First-principles data

Crystal & Symmetry & System & Method & Remark & Result & experiment \\
\hline
MgCd$_2$Se$_3$ & Cmc2$_1$ & +2% biaxial strain in the (001) plane & HSE06 & - & longest distance from Cd to its first shell of neighbours 2.684 Å; strain normal to the (001) plane -1.724 % & - \\
Ni$_2$In$_2$SnSb & P$\bar{4}$m2 & on the lattice of Au2In2SnSb & PBEsol & - & resistivity from phonons at 300 K (in the basal plane) 43.40 μΩ cm; resistivity from phonons at 300 K (along c) 59.83 μΩ cm; electron-phonon coupling constant λ 0.735; electrons' mean free path at 300 K 3.823 nm & - \\
germanium tetrafluoride (GeF$_4$) & I$\bar{4}$3m & at 4 GPa & HSE06+D3 & - & theoretical band gap 7.8 eV & - \\
SrMgO$_2$ & P4/nmm & - & SCAN & - & volume 14 Å³/atom & - \\
Ca$_2$MgNBi & P4/mmm & - & MS2 & - & volume 21 Å³/atom & - \\
ordered In$_{0.5}$Al$_{0.5}$Sb & P$\bar{4}$m2 & - & TASK & - & theoretical band gap 1.3 eV & - \\
Hf$_2$CrN$_3$ & Immm & - & HSE06 & without LO-TO splitting & highest zone-center phonon frequency 663 cm-1 & - \\
CdSe & Fm-3m & +2% biaxial strain in the (001) plane & optB86b-vdW & - & density of states within about 0.2 eV of the Fermi level 0.321 states/eV per atom; mean Fermi velocity 3.881 10⁵ m/s; energy relative to the unstrained cell 6.290 meV/atom; mean in-plane stress, positive in tension 2.311 GPa & - \\
disilicon dinitride oxide (Si$_2$N$_2$O) & Cmc2$_1$ & -1.6% biaxial strain in the (100) plane & HSE06 & - & theoretical band gap 6.8 eV & - \\
HfZrZnIn & I4/mmm & - & r2SCAN+rVV10 & - & formation energy -0.3 eV/atom & - \\
LaAgCdSb2 & P3m1 & - & vdW-DF-cx & doubtful: it includes the strain energy of another functional's geometry & formation energy -0.5 eV/atom & - \\
ordered Sn$_{0.25}$Si$_{0.75}$ & Cm & +1.5% biaxial strain in the (001) plane & SevenNet-0 (machine-learned potential) & - & lowest optical phonon at the zone centre (negative if imaginary) 71.89 cm⁻¹ & - \\
Cu$_2$CdSiS$_2$Te$_2$ & Fmm2 & at 2 GPa & r2SCAN+rVV10 & - & volume 22 Å³/atom & - \\
PdRuF$_6$ & R$\bar{3}$ & -1% biaxial strain in the (0001) plane & PBEsol+SOC & doubtful: a missing or small moment may come from starting with too little spin, or none & density of states within about 0.2 eV of the Fermi level 1.007 states/eV per atom; largest spin moment on one atom 1.017 μB; largest orbital moment on one atom, in size 0.017 μB & - \\
cubic strontium fluoride & Fm$\bar{3}$m & - & PET-MAD-S 1.6 (machine-learned potential) & - & formation energy -4.3 eV/atom & formation enthalpy -1216.3 kJ/mol (298 K) \\
Pt$_3$Ag$_2$Cu & P$\bar{3}$m1 & - & EAM (force field) & - & lowest optical phonon at the zone centre (negative if imaginary) 34.32 cm⁻¹ & - \\
Nb$_3$W & Pm$\bar{3}$n & - & r²SCAN & - & density of states within about 0.4 eV of the Fermi level 1.135 states/eV per atom; highest zone-centre vibration of the computed cell 251.3 cm⁻¹; energy of mixing from W and Nb in the Pm-3n structure -26.01 meV/atom & - \\
Ta$_2$W & C2/m & - & r²SCAN & without LO-TO splitting & highest zone-center phonon frequency 189 cm-1 & - \\
Ta$_2$Nb$_5$ & R$\bar{3}$m & - & MACE-MPA-0 (machine-learned potential) & - & shear modulus (Hill average) 24.90 GPa; Young's modulus (Hill average) 71.26 GPa; elastic constant C11 203.4 GPa; elastic constant C12 158.5 GPa; elastic constant C13 157.9 GPa; elastic constant C33 193.2 GPa & - \\
TiNbPd$_2$ & P4/mmm & - & HSE06 & - & lowest optical phonon at the zone centre (negative if imaginary) 97.78 cm⁻¹ & - \\
molybdenum diarsenide (MoAs$_2$) & C2/m & at 20 GPa & optPBE-vdW & - & volume 16 Å³/atom & MoAs2 (C2) at ambient pressure: volume 16.77 Å³/atom (diffraction) \\
Mg2STe & P3m1 & - & PBEsol & - & density 3.144 g/cm³; mean distance to the nearest neighbour 2.532 Å; lattice constant a 4.278 Å; lattice constant c 6.939 Å; mean distance from the Mg site to its 4 nearest neighbours 2.624 Å & - \\
Ba$_3$La$_4$Se$_9$ & R3 & - & r²SCAN & - & mean electron effective mass 1.21 m_e & - \\
Ti$_4$IrAu & P4/mmm & - & HSE06 & doubtful: the average over energy may be far from the value at the Fermi level itself, and can even change the other way & density of states within about 0.2 eV of the Fermi level 0.290 states/eV per atom & - \\
Ir$_5$Pt & Cmmm & -1% biaxial strain in the (001) plane & r²SCAN & - & volume 14 Å³/atom & - \\
PtAu2 & Cmcm & - & EAM (force field) & - & volume 16 Å³/atom & - \\
BaLu$_2$Se$_4$ & Fd$\bar{3}$m & - & AM05 & - & lowest optical phonon at the zone centre (negative if imaginary) 39.95 cm⁻¹ & - \\
BiSb$_3$S$_4$O$_4$ & Amm2 & - & SOGGA & - & density of states within about 0.4 eV of the Fermi level 0.107 states/eV per atom & - \\
Ba$_2$N$_2$Cl & C2/c & - & r²SCAN & - & volume 24 Å³/atom & - \\
zinc-blende BeS & F-43m & at 3 GPa & mBJ & - & theoretical band gap 4.3 eV & BeS (F-43m) at ambient pressure: band gap 5.5 eV \\
Sr$_2$Ca$_2$As$_2$S & I4/mmm & - & PET-OMat-S (machine-learned potential) & - & elastic constant C44 1.83 GPa; Poisson's ratio (Hill average) 0.353 & - \\
BiSAt & P21/m & +4.5% uniaxial strain along [100] & PBE0 & - & theoretical band gap 2.6 eV & - \\